DFT results

At the MACE-MPA-0 (machine-learned potential) level, BaSr4Ca8(100) surface (C2/m) (t_film = 12.6 Å) shows a specific surface energy of 0.41 J m⁻².
At the vdW-DF-cx level, CuCl4 (C2/m) shows a magnetization M of 0.00 μ_B/atom.
According to PET-OMat-S (machine-learned potential), VCo3 (Pm-3m) has a volume of 10.9 Å^3/atom. In the lab, VCo3 (P6/mmm) shows a volume of 11.21 Å³/atom (diffraction).
According to DFT (r2SCAN), MgBeCdSe3 (Cc) has a hole effective mass (harmonic mean over directions) of 0.519 m_e and a ΔH_mix relative to Be2CdSe3 (Cc) and Mg2CdSe3 (Cc) of 9.781 meV atom⁻¹.
At the DFT-PBEsol level, Fe2Pt2PdNi (Cm) shows a wavenumber of the lowest-lying optical phonon at the Brillouin zone centre (negative if imaginary) of 92.48 cm-1.
At the DFT-PBEsol level, BaSn5Te6 (C2/m) shows a conduction-band effective mass of 0.11 m_e.
At the r²SCAN+rVV10 level, substitutional Rh on the Co site in L12 CoPt3 (1/8 substitution) (remark: doubtful) shows a net μ_spin per cell of 20.09 μB.
At the TASK level, ZrTiSe3Te (P3m1) (remark: doubtful) shows an electronic density of states near the Fermi level (within about 0.4 eV) of 0.221 states/eV per atom.
According to MACE-MPA-0 (machine-learned potential), Hf2VCN2 (P3m1) has a bulk modulus of 260 GPa.
At the hybrid DFT (HSE06) level, a neutral Pd-on-Al antisite (12-fold site) in YPdAl5 (P4/mmm) (28-atom cell) shows an electronic density of states near the Fermi level (within about 0.4 eV) of 0.227 states/eV per atom.
According to r²SCAN+D3(BJ)-ATM, BiNbO4(010) surface (C2/c) (t_film = 11.2 Å) has a specific surface energy of 1.03 J m⁻².
According to DD-r²SCANH, V substituting for Ta in Ba2LaTaO6 (C2/m) (1 in 4) has a calculated max. energy gap near EF of 4.354 eV and a calculated gap between the highest occupied and lowest unoccupied levels of 4.354 eV.